Simulation summary

compound & symmetry & method & remark & result & experimental value \\
\hline
AlN & Fm-3m & GW (G0W0@r2SCAN) & - & calculated minimum direct band gap 8.00 eV; quasiparticle renormalization factor Z at the VBM 0.82; quasiparticle weight at the conduction band minimum 0.85 & AlN (F-43m): smallest direct gap 5.93 eV (film, spectroscopic ellipsometry) \\
La2CoSnO6 & C2/m & DFT-HSE06 & - & calculated minimum direct band gap 4.23 eV; calculated energy gap including spin-orbit interaction 4.20 eV & - \\
Mn7Sb10O18Br8 & P-1 & DFT-HSE06 & - & calculated minimum direct band gap 3.07 eV; calculated energy gap including spin-orbit interaction 3.04 eV & - \\
C8H13F2N3O3S & P2_1 & DFT-HSE06 & - & calculated minimum direct band gap 4.12 eV; calculated energy gap including spin-orbit interaction 4.12 eV & - \\
calcium hydroxychloride & P3m1 & DFT-HSE06 & - & calculated minimum direct band gap 6.75 eV; calculated energy gap including spin-orbit interaction 6.71 eV & - \\
CoInCrS3 & P21/m & DFT-HSE06 & - & calculated minimum direct band gap 0.93 eV & - \\
SrLaCuRuO6 & Pc & DFT-HSE06 & - & calculated minimum direct band gap 2.42 eV & - \\
NH4V3O8 & P21/m & r2SCAN+rVV10 & - & calculated minimum direct band gap 2.44 eV & - \\
ordered Hf0.5Ti0.5O2 & I-4m2 & DFT-HSE06 & - & calculated minimum direct band gap 4.06 eV; calculated energy gap including spin-orbit interaction 3.77 eV; calculated lowest direct bandgap including spin-orbit interaction 4.04 eV & Hf0.5Ti0.5O2 (orthorhombic, Pbcn): optical gap 3.42 eV (film, annealed, indirect allowed transition, XPS Hf:Ti 0.38:0.62, optical absorption) \\
Ba2PrRuO6 & C2/m & DFT-HSE06 & 4f levels left out & calculated minimum direct band gap 2.46 eV & - \\
K3LaU2Te6 & C2/m & DFT-HSE06 & - & calculated minimum direct band gap 1.38 eV & - \\
niobium tetrachloride & C2/m & DFT-HSE06 & - & calculated minimum direct band gap 2.05 eV; calculated energy gap including spin-orbit interaction 2.01 eV & - \\
Sr2BiAlO6 & P21/c & DFT-HSE06 & - & calculated minimum direct band gap 2.39 eV; calculated energy gap including spin-orbit interaction 2.42 eV; calculated lowest direct bandgap including spin-orbit interaction 2.42 eV & - \\
PbCdI2Br2 & C2/m & DFT-HSE06 & - & calculated minimum direct band gap 3.70 eV; calculated energy gap including spin-orbit interaction 2.96 eV; calculated lowest direct bandgap including spin-orbit interaction 3.10 eV & - \\
K2Sn2Se5 & C2/c & DFT-HSE06 & - & calculated minimum direct band gap 1.85 eV; calculated energy gap including spin-orbit interaction 1.68 eV; calculated lowest direct bandgap including spin-orbit interaction 1.83 eV & - \\
C5H11NO & Fdd2 & r2SCAN+rVV10 & - & calculated minimum direct band gap 5.08 eV & - \\